Simulation summary

formula & symmetry & system & method & remark & n & birefringence & expt. \\
\hline
CsCl-type TlBr & Pm-3m & on the r2SCAN+rVV10 structure & r2SCAN+rVV10 with independent particles and G0W0's gap, at long wavelengths & - & 2.29 & 0.000 & refractive index = 2.35 (at 5000 nm) \\
GdFeO3 perovskite & - & - & RPBE & of the electrons alone, at long wavelengths & 3.16 & 0.128 & - \\
weissbergite (TlSbS$_{2}$) & No. 2 & on the r2SCAN+rVV10 structure & r2SCAN with spin-orbit coupling & by independent particles and with the shift to HSE06's gap, at long wavelengths & 3.09 & 0.509 & - \\
triclinic Ag$_{6}$Mo$_{10}$O$_{33}$ & No. 2 & - & BLYP & it relaxed far from the starting structure; of the electrons alone, at long wavelengths & 2.11 & 0.295 & - \\
1:2 ordered perovskite Ba$_{3}$MgNb$_{2}$O$_{9}$ & - & - & PBE+D3 & of the electrons alone, at long wavelengths & 2.20 & 0.0378 & - \\
monoclinic B$_{4}$C & No. 8 & - & B3LYP & of the electrons alone, at long wavelengths & 2.51 & 0.0383 & B4C (R-3m): refractive index = 3.19 (at 18500 nm) \\
orthoferrite TmFeO$_{3}$ & - & on the r2SCAN+U structure & HSE06 & on the structure from r²SCAN+U, of the electrons alone, at long wavelengths & 2.22 & 0.0598 & - \\
B3 BeTe & - & - & PBEsol & of the electrons alone, at long wavelengths & 2.74 & 0.000 & refractive index = 2.65 (at 589 nm) \\
orthorhombic I & - & on the r2SCAN+rVV10 structure & r²SCAN & of the electrons alone, at long wavelengths & 3.29 & 2.64 & refractive index = 3.34 (at 1800 nm) \\
monoclinic BaGa$_{2}$Si$_{2}$O$_{8}$ & No. 15 & - & r2SCAN+D3 & of the electrons alone, at long wavelengths & 1.65 & 0.0173 & - \\
monoclinic CaV$_{2}$O$_{6}$ & No. 12 & on the r2SCAN structure & r2SCAN with independent particles and HSE06's gap, at long wavelengths & - & 1.99 & 0.123 & - \\
scheelite-type PbWO4 & I41/a & - & r2SCANh & of the electrons alone, at long wavelengths & 2.09 & 0.0572 & refractive index = 2.269 (stolzite, at 589 nm), size of the birefringence = 0.08 (stolzite, at 589 nm) \\
orthorhombic Sb$_{2}$Se$_{3}$ & No. 62 & on the r2SCAN+rVV10 structure & r2SCAN+rVV10 with independent particles and G0W0's gap & at long wavelengths & 3.87 & 0.672 & refractive index = 4.939 (at 800 nm, crystalline state, ellipsometry) \\
rocksalt LiBr & - & - & HSE06+D3 & of the electrons alone, at long wavelengths & 1.84 & 0.000 & refractive index = 1.752 (long-wavelength limit, n infinity) \\
stibiocolumbite (NbSbO$_{4}$) & - & - & B3LYP & of the electrons alone, at long wavelengths & 2.21 & 0.0648 & refractive index = 2.46 (stibiocolumbite, at 589 nm, greatest principal value) \\
thortveitite-type Mn$_{2}$P$_{2}$O$_{7}$ & - & on the r2SCAN structure & HSE06 & on the structure from r²SCAN, of the electrons alone, at long wavelengths & 1.71 & 0.0260 & refractive index = 1.695 (at 589 nm) \\
Ba2TiGe2O8 & Cmm2 & - & B3LYP & of the electrons alone, at long wavelengths & 1.75 & 0.0208 & - \\
rock-salt RbCl & Fm-3m & - & HSEsol & of the electrons alone, at long wavelengths & 1.51 & 0.000 & refractive index = 1.494 (at 589 nm) \\
eulytine (Bi$_{4}$Si$_{3}$O$_{12}$) & - & - & BLYP & of the electrons alone, at long wavelengths & 2.01 & 0.000 & refractive index = 2.05 (eulytine, at 589 nm) \\
natisite-type Li$_{2}$TiGeO$_{5}$ & - & on the r2SCAN+D4 structure & r²SCAN & of the electrons alone, at long wavelengths & 1.87 & 0.0789 & - \\
B1 LiF & - & - & LDA & of the electrons alone, at long wavelengths & 1.46 & 0.000 & refractive index = 1.327 (at 5000 nm) \\
wurtzite ZnS & P63mc & - & PBEsol & of the electrons alone, at long wavelengths & 2.45 & 0.0256 & ZnS (wurtzite, P63mc): size of the birefringence = 0.004 (single crystal, at 1400 nm); ZnS (zincblende, F-43m): refractive index = 2.36 (single crystal, n0) \\
Ca2InNbO6 & P21/c & - & r2SCANh & of the electrons alone, at long wavelengths & 2.04 & 0.0229 & - \\
double perovskite Ba$_{2}$MgWO$_{6}$ & No. 225 & - & B3LYP & of the electrons alone, at long wavelengths & 2.00 & 0.000 & - \\
β-CdP2 & P43212 & - & HSE06+D3 & of the electrons alone, at long wavelengths & 2.86 & 0.0880 & refractive index = 3.281 (single crystal, at 632.8 nm, along c, 293 K) \\
scheelite-type SrMoO$_{4}$ & - & - & PBE0 & of the electrons alone, at long wavelengths & 1.81 & 0.00113 & refractive index = 1.94 (scheelite, single crystal) \\
antifluorite Mg$_{2}$Sn & - & on the r2SCAN+D4 structure & r²SCAN & of the electrons alone, at long wavelengths & 3.87 & 0.000 & refractive index = 4.2 (at 550 nm, approximate value) \\
orthoferrite YFeO$_{3}$ & - & on the r2SCAN+U structure & HSE06 & on the structure from r²SCAN+U, of the electrons alone, at long wavelengths & 2.23 & 0.0512 & size of the birefringence = 0.034 (single crystal, n_a - n_b, light along c, wavelengths 1100-1800 nm; later compensator data somewhat smaller, polarization rotation spectrum) \\
B1 SrSe & - & on the r2SCAN+rVV10 structure & r2SCAN+rVV10 with independent particles and r2SCAN+rVV10's gap, at long wavelengths & - & 2.24 & 0.000 & refractive index = 2.19 (at 656 nm) \\
danburite (CaSi$_{2}$B$_{2}$O$_{8}$) & - & - & PBE0 & of the electrons alone, at long wavelengths & 1.62 & 0.00563 & refractive index = 1.633 (danburite, at 589 nm), size of the birefringence = 0.006 (danburite, single crystal, at 589 nm, approximate, yellow natural gem) \\
NaCl-type RbI & - & on the r2SCAN+rVV10 structure & r²SCAN & of the electrons alone, at long wavelengths & 1.64 & 0.000 & refractive index = 1.647 (single crystal, at 589 nm, 298 K) \\
monoclinic CaCuP$_{2}$O$_{7}$ & No. 14 & on the r2SCAN+rVV10 structure & HSE06 & on the structure from r²SCAN+rVV10, of the electrons alone, at long wavelengths & 1.69 & 0.0586 & - \\